Calculated properties

Fe6Co4NiPd (C2/m)
functional: PBEsol
calculated band gap: 0.00 eV

ZnWO4 (zinc tungsten oxide) (I4_1/a, no. 88)
functional: HISS
calculated band gap: 4.41 eV

LuInSe2 (lutetium indium selenide) (R3m, no. 160), (0001) plane strained biaxially by +1%
functional: r2SCAN+rVV10
calculated band gap: 0.70 eV

SrPbHg2O2S2 (P3m1, no. 156)
functional: HSE03
calculated band gap: 1.88 eV

InAlP2 (indium aluminum phosphide) (P-4m2, no. 115), (001) plane strained biaxially by +3%
functional: GW (G0W0@r2SCAN)
calculated band gap: 2.40 eV
lab value: Al0.5In0.5P (alloy, F-43m): smallest direct gap 2.69 eV (film, 5 K)

GeSiC (P-3m1)
functional: HSE12s
calculated band gap: 0.00 eV

intermetallic ZrTaMo2 (Fm-3m, no. 225)
functional: SCAN+rVV10
calculated band gap: 0.00 eV

Ga2Se2Te (I4_1md, no. 109), (100) plane strained biaxially by +4.5%
functional: HSE06
calculated band gap: 2.13 eV

intermetallic W2Ru3Al3 (P-6m2, no. 187), lattice parameters set to W2Ru3Ir3 values
functional: SOGGA
calculated band gap: 0.00 eV

Cs3FI2 (P-3m1, no. 164)
functional: HSE06
calculated band gap: 4.77 eV

SrCdSi (P63/mmc), on the lattice of SrZnSi
functional: HSE06
calculated band gap: 0.00 eV

LiVN2 (I-42d)
functional: r²SCAN
calculated band gap: 1.65 eV

MgCN2 (R-3m, no. 166), under biaxial strain of +2% in the (0001) plane, other dimensions fixed
functional: LDA
calculated band gap: 3.78 eV

Ba2MnTeO6 (Fm-3m), -1.5% biaxial strain in the (001) plane
functional: HSE06
remark: not the ground state
calculated band gap: 2.10 eV

NaAg2Cl3 (sodium silver chloride) (I4/mmm, no. 139)
functional: HSEsol
calculated band gap: 2.70 eV

C54 TiSi2 (Fddd), -3.6% biaxial strain in the (001) plane
functional: PBEsol+DMFT
calculated band gap: 0.00 eV
lab value: unstrained TiSi2 (Fddd): band gap 0 eV (a metal, no gap)

Cd5HgS6 (cadmium mercury sulfide) (P31m, no. 157)
functional: HSE06
calculated band gap: 1.90 eV

intermetallic CdZn8 (I4/mmm, no. 139)
functional: PBEsol
calculated band gap: 0.00 eV

intermetallic Mo2Ru3Ni (P3m1, no. 156), applied [11-20]–[1-100] shear of +2.25%
functional: HISS
calculated band gap: 0.00 eV

intermetallic Ta2Ru (P4/mmm, no. 123)
functional: HSE06
calculated band gap: 0.00 eV

SrMg2H6 (strontium magnesium hydride) (P4/mmm, no. 123), pressurized to 12 GPa
functional: MS2
calculated band gap: 3.22 eV

Mg3Cd3Se2Te4 (P3m1, no. 156), under biaxial strain of +1% in the (0001) plane, other dimensions fixed
functional: RS-DDH
calculated band gap: 1.95 eV

InGaAs2 (P3m1)
functional: M06-SX
calculated band gap: 0.51 eV
lab value: Ga0.5In0.5As (alloy, F-43m): band gap 0.75 eV

Cd4TaNbN6 (C2)
functional: vdW-DF3-opt1
calculated band gap: 0.80 eV

BiTaO4 (bismuth tantalum oxide) (I4_1/a, no. 88)
functional: HSE06
calculated band gap: 4.59 eV
lab value: BiTaO4 (phase not stated): band gap 2.6 eV

RbBa2TaO5 (rubidium barium tantalum oxide) (Immm, no. 71), (010) plane strained biaxially by +0.8%
functional: evGW0@PBEsol
calculated band gap: 4.78 eV

Rb4Br3I (Cmmm, no. 65)
functional: evGW0@r2SCAN
calculated band gap: 6.64 eV

Al2Ga2TiO8 (aluminum gallium titanium oxide) (C2/m, no. 12)
functional: HSEsol
calculated band gap: 4.42 eV

HfSi2GeO8 (Cmmm, no. 65)
functional: PBEsol
calculated band gap: 3.01 eV

intermetallic ScMo5 (C2/m, no. 12), (001) plane strained biaxially by +1.5%
functional: HSEsol
calculated band gap: 0.00 eV

GeS (Cmc2_1, no. 36), lattice parameters set to SnS values
functional: rev-vdW-DF2
calculated band gap: 1.52 eV
lab value: unstrained GeS (Pnma): band gap 1.6 eV

TaSe2H (Cm, no. 8)
functional: HSE06+D3
calculated band gap: 2.38 eV